1. hexagonal SnAl₂ [P6₂22]: PBE+D3(BJ) (remark: doubtful: it includes the strain energy of another functional's geometry) heat of formation 0.17 eV atom⁻¹
2. GeSi2C2Sn [P3m1]: GGA-PBEsol heat of formation 0.47 eV atom⁻¹
3. monoclinic HfSnC₂ [Cm]: PET-MAD-S 1.6 (machine-learned potential) heat of formation 0.13 eV atom⁻¹
4. monoclinic TiMo₃Te₈ [Pm], isolated sheet, 1-layer-thick film: PBE+D3(BJ) heat of formation -0.25 eV atom⁻¹
5. MgCdGe2As4 [I-4]: LDA heat of formation -0.14 eV atom⁻¹
6. orthorhombic GeSe, isolated sheet, 1-layer-thick film: LDA heat of formation -0.10 eV atom⁻¹
7. monoclinic ordered Cd₀.₇₅Hg₀.₂₅S₀.₅Se₀.₅ [Cm]: GGA-PBE heat of formation -0.51 eV atom⁻¹
8. monoclinic ordered Sn₀.₆Si₀.₁Ge₀.₃ [Pm]: GGA-PBE (remark: doubtful: it includes the strain energy of another functional's geometry) heat of formation 0.07 eV atom⁻¹
9. monoclinic Hf₂CoNiPt₂Si₄ [Cm]: GGA-PBEsol heat of formation -0.81 eV atom⁻¹
10. alpha-quartz SiO₂ [P3₁21]: PW91 (remark: doubtful: it includes the strain energy of another functional's geometry) heat of formation -2.87 eV atom⁻¹; vs lab value: formation enthalpy = -910.6 kJ/mol (298.15 K, CODATA key value)
11. orthorhombic ordered LiGaTe₀.₅Se₁.₅ [Fmm2]: r²SCAN+rVV10 (remark: doubtful: it includes the strain energy of another functional's geometry) heat of formation -0.94 eV atom⁻¹
12. trigonal ordered Mg₀.₅Hg₁.₅SO [P3m1]: MACE-MPA-0 (machine-learned potential) heat of formation -0.60 eV atom⁻¹
13. orthorhombic MnIrSi [Pnma]: GGA-PBE heat of formation -0.54 eV atom⁻¹
14. HfZrTi2O8 [Cm]: GGA-PBEsol heat of formation -3.34 eV atom⁻¹
15. rhombohedral Li₂NbBiO₆ [R3]: GGA-PBE heat of formation -1.82 eV atom⁻¹
16. rhombohedral Ni₂O₃ [R3̄c]: GGA-PBE heat of formation -0.76 eV atom⁻¹; vs lab value: Ni2O3 (phase not stated): formation enthalpy = -489.5 kJ/mol
17. tetragonal Mo₆MnFeAl₄ [I4mm]: LDA (remark: doubtful: it includes the strain energy of another functional's geometry) heat of formation -0.14 eV atom⁻¹
18. tetragonal ordered Ga₀.₄Al₀.₆P₀.₂As₀.₈ [I4̄m2]: GGA-PBEsol heat of formation -0.41 eV atom⁻¹
19. rhombohedral LaYGeI₂ [R3m]: LDA heat of formation -1.50 eV atom⁻¹
20. monoclinic ordered Al₀.₇₅Ga₀.₂₅As [Cm]: LDA heat of formation -0.42 eV atom⁻¹
21. trigonal Na₃TaSb₂O₉ [P3̄m1]: SevenNet-l3i5 (machine-learned potential) heat of formation -1.89 eV atom⁻¹
22. ZrSnS2Se2 [P2/m]: LDA heat of formation -0.94 eV atom⁻¹
23. 2H-GaSb: LAK (remark: doubtful: it includes the strain energy of another functional's geometry) heat of formation -0.26 eV atom⁻¹; vs lab value: GaSb (F-43m): formation enthalpy = -41.86 kJ/mol (298 K)
24. trigonal Ge₂PbC₃ [P3m1]: LDA (remark: doubtful: it includes the strain energy of another functional's geometry) heat of formation 0.92 eV atom⁻¹
25. AlInGa2O6 [Cm]: GGA-PBE heat of formation -1.94 eV atom⁻¹
26. Sc3GaO6 [R-3]: LDA (remark: doubtful: it includes the strain energy of another functional's geometry) heat of formation -3.38 eV atom⁻¹
27. monoclinic SrTiGeO₅ [P2₁/c]: RPBE (remark: doubtful: it includes the strain energy of another functional's geometry) heat of formation -2.44 eV atom⁻¹
28. rutile WO₂: GGA-PBEsol heat of formation -1.96 eV atom⁻¹; vs lab value: WO2 (P21/c): formation enthalpy = -137 kcal/mol, or -1.98 eV/atom
29. orthorhombic Ru₂Ir [Immm]: MACE-MPA-0 (machine-learned potential) heat of formation 0.02 eV atom⁻¹
30. HfSn₃S₆Se₂, isolated sheet: rev-vdW-DF2 (remark: doubtful: it includes the strain energy of another functional's geometry) heat of formation -0.60 eV atom⁻¹
31. wurtzite BN: PET-OMat-S (machine-learned potential) heat of formation -1.24 eV atom⁻¹; vs lab value: formation enthalpy = -263.2 kJ/mol (powder, 298.15 K, fluorine bomb calorimetry)
32. Na2Li2AgCl3Br2 [Imm2]: PBE+D3(BJ) (remark: doubtful: it includes the strain energy of another functional's geometry) heat of formation -1.57 eV atom⁻¹